Simulation summary

Pt2NiIn4 (10-11) surface (R-3m, rhombohedral), slab thickness = 3.6 Å by r²SCAN -> γ_surf 0.83 J/m2
In3Sn5 (Pmmm, orthorhombic), point defect Va(In)^{0} (next to 2 In and 10 Sn), 32-atom host supercell, In-rich regime by GGA-PBEsol (remark: doubtful) -> formation enthalpy 0.34 eV
LaAuZn2In (I-4m2), (100) surface, 4.4 Å film by AM05 (remark: doubtful: it includes the strain energy of another functional's geometry) -> γ_surf 1.13 J/m2
SrBe2PAs (100) surface (I4mm, tetragonal), slab thickness = 3.7 Å by LDA (remark: doubtful: the cells may differ in a second way, such as a distortion that only some of them made, so their differences needn't come from the stated change) -> electron affinity 3.30 eV
Lu2PdPtSi2 (Pc, monoclinic) by PET-MAD-S 1.6 (machine-learned potential) -> atomic volume 18.9 Å³ per atom
ScTi2Ru3 (P4/mmm, tetragonal), point defect Pt(Ru) (next to 6 Ru and 8 Ti), site fraction 1/12 by r²SCAN -> ΔE_sub -0.76 eV
SrBi2Al2O7 (R32, rhombohedral), point defect Pb(Bi), site fraction 1/8 by optB88-vdW (remark: doubtful: it includes the strain energy of another functional's geometry) -> ΔE_sub 1.33 eV
Zr3IrN (Cmcm, orthorhombic), point defect Va(Zr)^{0} (15-fold site), supercell of 30 atoms by r²SCAN+SOC -> N(E) within ~0.4 eV of EF 0.597 states/eV per atom
Zn4HfSn3O12 (P-1) by r²SCAN -> effective mass of electrons 0.25 m₀
Co3Ni3Si4 (Pmm2), neutral Si vacancy (site 2 of 4), 30-atom cell by r²SCAN+rVV10 -> N(E) within ~0.4 eV of EF 0.620 states/eV per atom, spin polarization near the Fermi level -30.20 %, M_tot per cell 10.43 μ_B, maximum atom-resolved spin moment 1.389 μ_B
CsSmS2 (11-20) surface (R-3m, rhombohedral), slab thickness = 4.2 Å by r²SCAN -> net magnetic moment μ 1.25 μB/atom
CaSn2Se3 (C2/m, monoclinic), point defect Sb(Ca), site fraction 1/5 by HSE -> calculated max. energy gap near EF 0.405 eV, calculated HOMO-LUMO energy gap ΔEHL 0.000 eV
TaMn2B4 (Immm, orthorhombic), point defect P(B) (3-fold site), site fraction 1/20 by r²SCAN -> N(E) within ~0.4 eV of EF 0.286 states/eV per atom, spin polarization near the Fermi level -15.65 %, M_tot per cell 22.45 μ_B, maximum atom-resolved spin moment 2.473 μ_B
Ti3InN (Cmmm, orthorhombic), point defect Va(N)^{0}, supercell of 30 atoms by GGA-PBEsol -> N(E) within ~0.4 eV of EF 0.762 states/eV per atom
MoP (P3m1, trigonal), point defect Sb(Mo), site fraction 1/18 by HSE (remark: doubtful: it includes the strain energy of another functional's geometry) -> ΔE_sub 5.81 eV
TlI3 (001) surface (Pnma, orthorhombic), slab thickness = 4.8 Å by optPBE-vdW -> electron affinity 4.21 eV
MgPb2S3 (Immm, orthorhombic) by GGA-PBEsol -> E_f -0.82 eV/atom
Rb2TeCl2Br4 (I4/m, tetragonal) by rev-vdW-DF2 -> hole effective mass mh* harmonically averaged over directions 1.422 m₀
B4PAs2Sb (R3m, rhombohedral), point defect Ge(B) (next to 4 As), site fraction 1/16 by r²SCAN -> lattice parameter a 3.471 Å, c lattice constant 33.94 Å, average distance from the dopant site to its 4 nearest neighbors 2.331 Å, volume change per atom 3.529 %
YInAl2N4 (I-4, tetragonal), point defect O(i)^{0}, supercell size: 40 atoms, reference: pure elements by GGA-PBEsol -> formation enthalpy -0.35 eV
2H-WTe2 (P63/mmc), neutral W-on-Te antisite, 24-atom cell, Te-rich by r²SCAN+rVV10 -> formation enthalpy 5.13 eV
kotulskite (PdTe) (P6_3/mmc, hexagonal), point defect Si(Pd), site fraction 1/16 by GGA-PBEsol -> N(E) within ~0.4 eV of EF 0.520 states/eV per atom
Mo3Ni2N (P4_132, cubic), point defect O(N), site fraction 1/4 by LDA (remark: doubtful: the average over energy may be far from the value at the Fermi level itself, and can even change the other way) -> N(E) within ~0.4 eV of EF 0.622 states/eV per atom
ordered Mg0.5Zn0.5Se (Pmc2_1, orthorhombic) by PET-MAD-S 1.6 (machine-learned potential) -> atomic volume 24.5 Å³ per atom
ordered Mg4Ta1.5Nb0.5O9 (P3, trigonal) by GGA-PBEsol -> E_f -2.91 eV/atom
HfCrAl6 (P4/mmm, tetragonal), point defect Mo(Cr), site fraction 1/4 by LAK -> N(E) within ~0.4 eV of EF 0.292 states/eV per atom, spin polarization near the Fermi level -16.47 %, M_tot per cell 8.507 μ_B, maximum atom-resolved spin moment 3.114 μ_B
Sr2Pt4PdGa3 (P-4m2, tetragonal), point defect Zn(Ga) (8-fold site), site fraction 1/12 by HSE -> N(E) within ~0.4 eV of EF 0.318 states/eV per atom
Nb8CN4 (P4/mmm, tetragonal), point defect Cl(C), site fraction 1/4 by TM -> N(E) within ~0.4 eV of EF 0.603 states/eV per atom
Co3Ag2Al3 (C2, monoclinic), point defect Al(Ag)^{0} (next to 2 Ag, 6 Al and 4 Co), supercell of 32 atoms by r²SCAN+rVV10 -> N(E) within ~0.4 eV of EF 0.397 states/eV per atom, spin polarization near the Fermi level -26.06 %, M_tot per cell 17.39 μ_B, maximum atom-resolved spin moment 1.612 μ_B
CeC3O6H3 (R3m, rhombohedral), point defect C(i)^{0}, supercell of 26 atoms by GGA-PBEsol -> maximum atomic displacement in the host lattice 1.492 Å
MgY2Rh3 (10-10) surface (P-3m1, trigonal), slab thickness = 4.0 Å by HSE -> calculated band gap Eg 0.00 eV
TiTe2 (P63mc), sheet, 2 layers by r²SCAN+D3(BJ) (remark: doubtful: the result may have an error that comes from the set-up or the analysis) -> vacuum work function 4.96 eV; vs experimental value: TiTe2 (1T-CdI2 type, P-3m1): work function = 5.5 eV ((001) face, very-low-energy electron diffraction)